Within r²SCAN with spin-orbit coupling, by independent particles and with the shift to HSE06's gap, at 589 nm, zinc-blende copper(I) iodide (on the r2SCAN+rVV10 structure) is found to have a refractive index n of 2.43 and a Δn of 0.000. Experimentally, it has a refractive index of 2.437 (at 488 nm).

Within r²SCAN0, triclinic thallium antimony sulfide (remark: of the electrons alone, at long wavelengths) is found to have a refractive index n of 2.68 and a Δn of 0.544.

Within BLYP, brucite magnesium hydroxide (remark: of the electrons alone, at long wavelengths) is found to have a refractive index n of 1.57 and a Δn of 0.00118. Measurements on Mg(OH)2 (P-3m1) find a refractive index of 1.559 (brucite, at 589 nm) and a size of the birefringence of 0.021 (brucite, single crystal, at 589 nm, maximum birefringence).

rhombohedral potassium iodate was studied in r²SCAN0 (remark: of the electrons alone, at long wavelengths), where its refractive index n equals 1.74 and its Δn equals 0.127. In the lab, KIO3 (monoclinic) shows a refractive index of 1.7 (single crystal, at 589 nm, least principal value).

Within r2SCAN, chalcopyrite silver gallium sulfide [I-42d, no. 122] (remark: of the electrons alone, at long wavelengths) is found to have a refractive index n of 2.50 and a Δn of 0.0608. Experiment gives it a refractive index of 2.32 (chalcopyrite) and a size of the birefringence of 0.053 (single crystal, negative (ne < no)).

orthorhombic copper germanate [Pmma, no. 51] (on the r2SCAN+rVV10 structure) was studied in HSE06 (remark: on the structure from r²SCAN+rVV10, of the electrons alone, at long wavelengths), where its refractive index n equals 1.87 and its Δn equals 0.149.

Within B3LYP, BaNd₂O₅Zn [I4/mcm, no. 140] (remark: of the electrons alone, at long wavelengths) is found to have a refractive index n of 2.03 and a Δn of 0.0146.

chalcopyrite zinc silicon arsenide (on the r2SCAN structure) was studied in PBEsol (remark: on the structure from r²SCAN, of the electrons alone, at long wavelengths), where its refractive index n equals 3.61 and its Δn equals 0.0449. As measured, ZnSiAs2 (I-42d) has a refractive index of 3.1 (experimental value quoted from a compilation).